Simulation summary

formula; symmetry; system; method; remark; K0 [GPa]; lab value
MgMnCoPt; F-43m; on the lattice of MgMnRhPt; HSE06; -; 109; -
rutile hafnium oxide; -; -; r²SCAN; -; 235; HfO2 (PbCl2 type, Pnma): bulk modulus 340 GPa
Lu2CCl2; #164; using the Sc2CCl2 cell parameters; r²SCAN+D3(BJ); -; 84; -
Ni3Pd2PtCo4; #99; -; MACE-MPA-0 (machine-learned potential); -; 200; -
FeK2Se2; #72; -; r²SCAN; -; 25; -
CdK4As2; #166; -; PBEsol; -; 16; -
Ni4BSi; #123; -; PBEsol; -; 214; -
Ni4MoHf5; #123; using the Hf5MoRu4 cell parameters; SevenNet-l3i5 (machine-learned potential); -; 130; -
CuCaSr4; #123; -; PET-OMAD-S (machine-learned potential); -; 16; -
AuRu5; #123; using the Pt5Au cell parameters; HSE06; -; 131; -
Rb2KCs3O6; #44; -; SevenNet-l3i5 (machine-learned potential); -; 17; -
Ca6SnSiO2; P4/mmm; -; r²SCAN; -; 63; -
Li2MgSiS4; #121; -; PBEsol; -; 46; -
dimanganese phosphide; #140; -; MACE-MPA-0 (machine-learned potential); -; 167; -
niobium; #227; -; r²SCAN; -; 178; Nb (Im-3m): bulk modulus 170 GPa
Nb7Pt; R-3m; -; PBEsol; -; 201; -
Ga3Cr; #139; -; PBEsol; not the ground state; 109; -
silver tetraiodozincate; #39; -; GFN1-xTB (tight binding); -; 14; -
Al2Co6BC; #166; -; PET-OMat-S (machine-learned potential); -; 212; -
TiNb2Pb3O9; #164; -; PBEsol; -; 188; -
AuBiS; P1; -; PET-OMat-S (machine-learned potential); -; 26; -
PtIr5; #123; -; MACE-MPA-0 (machine-learned potential); -; 390; -
Ag2LiSbSe4; I-42m; -; PBEsol; -; 39; -
PtSn2Se6; #164; -; r²SCAN+rVV10; -; 37; -